When CsNaLiNiO2 in No. 119 is calculated with r²SCAN, the net moment is 0.17 μB/atom. We ran GGA-PBEsol on Ta2Nb2VN5 in No. 187 ((0001) in-plane biaxial strain of -1.5%) and found that its calculated band gap is 0.00 eV. When BaAl2PbO6 in R-3 is calculated with HSE06, the density is 5.577 g/cm³, the mean distance to the nearest neighbour is 2.005 Å, the lattice constant a is 5.186 Å, the lattice constant c is 18.96 Å and the mean distance from the Al site to its 3 nearest neighbours is 1.901 Å. We ran r²SCAN on TiCrC in No. 160 and found that its density is 5.401 g/cm³, its mean distance to the nearest neighbour is 1.998 Å, its lattice constant a is 5.866 Å, its lattice constant c is 13.85 Å and its mean distance from the Cr site to its 3 nearest neighbours is 1.950 Å. We ran optB88-vdW on CsCl-type ruthenium monoaluminide and found that its density of states within about 0.2 eV of the Fermi level is 0.825 states/eV per atom, its mean Fermi velocity is 5.373 10⁵ m/s, its shear modulus (Hill average) is 101.5 GPa, its Young's modulus (Hill average) is 259.5 GPa, its elastic constant C11 is 304.1 GPa and its elastic constant C12 is 141.2 GPa. Experimentally, RuAl (Pm-3m) has a shear modulus of 106 GPa (polycrystal, experimental column of Table 8) and a Young's modulus of 271 GPa (polycrystal, experimental column of Table 8). We ran r²SCAN on Ba3CaGe2O9 in P-3m1 and found that its volume is 13.7 Å³/atom. We ran PET-OMat-S (machine-learned potential) on PbGe3C2 in No. 156 and found that its lowest optical phonon at the zone centre (negative if imaginary) is 60.01 cm⁻¹. We ran r²SCAN on calcium metavanadate in No. 162 and found that its lattice constant a is 4.933 Å, its lattice constant c is 5.037 Å, its density is 3.723 g/cm³ and its mean distance to the nearest neighbour is 1.922 Å. We ran HSE06 on CrRuP in No. 62 (pressure: 5 GPa) and found that its calculated band gap is 0.38 eV. When PtPd5As in No. 123 ((001) in-plane biaxial strain of -0.75%) is calculated with r2SCAN+rVV10, the density of states within about 0.2 eV of the Fermi level is 0.601 states/eV per atom. When BeLi2F4 in No. 121 is calculated with r2SCAN+D3(BJ) (remark: doubtful: it includes the strain energy of another functional's geometry), the energy of formation is -3.19 eV/atom. Experiment gives BeLi2F4 (R-3) a formation enthalpy of -2273 kJ/mol, or -3.365 eV/atom (298 K, Kubaschewski's thermochemical tables). When Y2C3N6 in C2/m (+1% uniaxial strain along [010]) is calculated with TM, the calculated smallest direct gap is 2.542 eV. When Hf2Ti2NbN5 in No. 166 is calculated with r2SCAN+SOC, the calculated band gap is 0.00 eV. When BaPtZn3 in No. 221 is calculated with LDA+SOC, the density of states within about 0.2 eV of the Fermi level is 0.492 states/eV per atom. When ReFeRhGe in No. 216 is calculated with r²SCAN, the net moment is 0.99 μB/atom. When Ba3ScFe2O9 in No. 164 is calculated with CHGNet 0.3.0 (machine-learned potential), the volume is 13.6 Å³/atom. We ran r²SCAN on Ga2AlPTe3 in No. 8 (lattice parameters set to Ga2AlPSe3 values) and found that its mean distance to the nearest neighbour is 2.394 Å and its mean distance from the Te site to its first shell of neighbours is 2.538 Å. When Fe6Cu3PdNi2 in No. 123 ((001) in-plane biaxial strain of -2.25%) is calculated with PET-OMat-S (machine-learned potential), the energy relative to the unstrained cell is 7.936 meV/atom and the mean in-plane stress, positive in tension is -4.883 GPa. When AuGaSTe in No. 156 (lattice parameters set to InGaSTe values) is calculated with r2SCAN+D3(BJ), the density of states within about 0.2 eV of the Fermi level is 0.362 states/eV per atom. When InAt in No. 225 is calculated with r²SCAN, the elastic constant C44 is 2.64 GPa, the Poisson's ratio (Hill average) is 0.321, the longitudinal speed of sound in a polycrystal is 1.972 km/s, the transverse speed of sound in a polycrystal is 1.014 km/s and the elastic Debye temperature is 95.62 K. When Pd9InSn2 in No. 123 is calculated with SevenNet-0 (machine-learned potential), the elastic constant C44 is 49.82 GPa, the Poisson's ratio (Hill average) is 0.381, the longitudinal speed of sound in a polycrystal is 4.244 km/s, the transverse speed of sound in a polycrystal is 1.863 km/s and the elastic Debye temperature is 245.7 K. When MgZn2O3 in No. 164 ((0001) in-plane biaxial strain of +1.6%) is calculated with HSE06, the calculated smallest direct gap is 3.234 eV, the energy relative to the unstrained cell is 5.326 meV/atom and the mean in-plane stress, positive in tension is 5.641 GPa. As measured, MgZn2O3 (alloy, P63mc) has a band gap of 3.99 eV (film, optical transmission). We ran revTPSS on Hf2MoIn in No. 123 and found that its density of states within about 0.2 eV of the Fermi level is 0.552 states/eV per atom and its mean Fermi velocity is 4.291 10⁵ m/s. We ran rVV10 on Np2Rh2Sn in No. 127 and found that its density of states within about 0.2 eV of the Fermi level is 1.884 states/eV per atom, its spin polarisation near the Fermi level is 68.85 % and its largest spin moment on one atom is 3.070 μB.